- Ag9In2Sn (space group P2/m, #10), neutral Sn self-interstitial, 24-atom supercell: GGA-PBEsol maximum host-atom displacement 1.414 Å
- L12 ScIn3, neutral Sc vacancy, 32-atom simulation cell, In-rich chemical potentials: GGA-PBEsol formation energy 0.34 eV
- (11-20)-oriented InAlAsSb surface (space group P3m1, #156), d_slab = 6.5 Å: GGA-PBE CBM depth below vacuum 4.31 eV
- MgCuAl2 (space group Cmcm): GGA-PBEsol unit cell dimension a 3.980 Å, b 9.228 Å, c lattice constant 7.047 Å, crystal density 3.639 g/cm^3, average nearest-neighbor distance ⟨dNN⟩ 2.520 Å, minimum atomic pair distance r_min 2.485 Å [lab value: a = 4.012, b = 9.265, c = 7.124 Å (diffraction, on the paper's own axes)]
- FePTe3 (space group C2/m), sheet, 2 layers: rVV10 (remark: doubtful) N(E) within ~0.2 eV of EF 0.571 states/eV per atom
- BP (boron monophosphide) (space group P63/mmc, #194), 2D sheet, layer count 1: DFT-LDA energy of cleavage 0.18 J/m²
- (001)-oriented red zinc diphosphide surface, d_slab = 9.2 Å: GGA-PBEsol specific surface energy 0.61 J/m²
- Sn4SeS7 (space group P3m1): rVV10 harmonic mean of the directional hole effective masses 0.718 m_0, G_VRH 20.17 GPa, Hill-averaged Young's modulus 50.98 GPa, Γ-point frequency of the computational cell's topmost phonon branch 305.7 cm-1, enthalpy of mixing ΔH_mix from the P-3m1 end members SnS2 and SnSe2 3.230 meV per atom, Poisson's ratio (Hill) 0.264
- β-Ga2O3 (space group C2/m), (100) surface, 18.2 Å film: GGA-PBEsol E_vac − E_VBM 7.09 eV
- (110)-oriented zinc-blende SiGe surface, 9.8 Å slab, dangling bonds saturated with H: HSE06@PBE computed electronic band gap 1.75 eV [lab value: Si0.5Ge0.5 (alloy, amorphous): optical gap = 1.43 eV (film, hydrogenated a-Si,Ge:H, about 50 at.% Ge, magnetron sputtered, Tauc plot)]
- YTaO4 (space group P21), (100) surface, 10.2 Å film: GGA-PBE (remark: doubtful: it includes the strain energy of another functional's geometry) specific surface energy 1.05 J/m²
- ZnSn3O4, 2D sheet: GGA-PBEsol (remark: doubtful) E_vac − E_VBM 5.35 eV
- GeTe (germanium(II) telluride), neutral Te vacancy in a sheet, 36-atom supercell: GGA-PBEsol E_vac − E_VBM 4.07 eV
- Na3Ag2Cl5 (space group Immm, #71): r²SCAN G_VRH 13.93 GPa, Hill-averaged Young's modulus 36.92 GPa
- NaS2 (disodium tetrasulfide) (space group I-42d, #122), (110) surface plane, d_slab = 3.4 Å: GGA-PBE average nearest-neighbor distance ⟨dNN⟩ 2.318 Å, geometric slab thickness excluding atomic radii 4.616 Å, minimum atomic pair distance r_min 2.057 Å
- W2PN3 (space group Cm): PET-OMat-S (machine-learned potential) formation energy from the elements -0.19 eV per atom
- (100)-oriented Mg3SSeTe surface (space group Imm2, #44), d_slab = 6.4 Å: r²SCAN E_vac − E_VBM 5.66 eV
- Ni3Ga2Sn2 (space group C2/m), (001) surface, 9.8 Å film: DFT-LDA N(E) within ~0.2 eV of EF 0.359 states/eV per atom
- (100)-oriented trirutile-type magnesium ditantalate surface, d_slab = 7.1 Å: DFT-LDA (remark: doubtful: it includes the strain energy of another functional's geometry) specific surface energy 1.48 J/m²
- Cs2Pb2Br3Cl3 (space group Fmmm, #69): DFT-LDA (remark: doubtful: it includes the strain energy of another functional's geometry) formation energy from the elements -1.57 eV per atom
- LiSn (space group P2/m), (110) surface, 10.8 Å film: DFT-LDA (remark: doubtful) N(E) within ~0.2 eV of EF 0.342 states/eV per atom
- ScCd3 (space group P63/mmc, #194), Mn atom occupying a Sc lattice site, sublattice concentration 1/6: GGA-PBE N(E) within ~0.4 eV of EF 0.561 states/eV per atom, DOS spin polarization near EF -5.40 %, net spin magnetization integrated over the cell 3.34 μB, max. atomic spin moment ms 3.950 μB
- (001)-oriented γ-tellurium(IV) oxide surface, d_slab = 8.8 Å: GGA-PBE average nearest-neighbor distance ⟨dNN⟩ 1.882 Å, geometric slab thickness excluding atomic radii 8.606 Å, minimum atomic pair distance r_min 1.814 Å
- Ti3Sn2Sb2 (space group C2/m, #12): SevenNet-l3i5 (machine-learned potential) lowest optical phonon frequency at Γ (imaginary shown as negative) 67.33 cm-1